First-principles data

wurtzite LiF (P63mc) by r2SCAN meta-GGA -> volume per atom 9.8 Å³ per atom; vs measured: LiF (Fm-3m): volume = 8.17 Å³/atom (diffraction)
MgMnSi (P4/nmm) by r2SCAN meta-GGA -> net spin moment 0.00 Bohr magnetons per atom
Be4Co3S7 (R3m) by r2SCAN meta-GGA -> minimal coincident interface area (MCIA) with Ni(001) at 2% tolerance 73 Å²
Mn2NiTe (Cmme) by r2SCAN meta-GGA -> ΔH_f -0.29 eV/atom
tetragonal spinel CuMn2O4 by r2SCAN meta-GGA -> ΔH_f -1.71 eV/atom
half-Heusler MnNiAs by r2SCAN meta-GGA -> ρ_calc 7.10 g cm⁻³, cohesive energy of the solid 4.00 eV/atom, total density of states (TDOS) at E_F 0.29 per eV per atom
Mn2AsP (P-6m2) by r2SCAN meta-GGA -> site magnetic moment (max.) 3.35 Bohr magnetons, μ_0M_s 0.00 T, spin polarization ratio at the Fermi energy (absolute value) 0.0 %, FM stabilisation energy against the most favourable competing order -22 meV per magnetic atom
MnNiZn (P-4m2) by r2SCAN meta-GGA -> volume per atom 12.7 Å³ per atom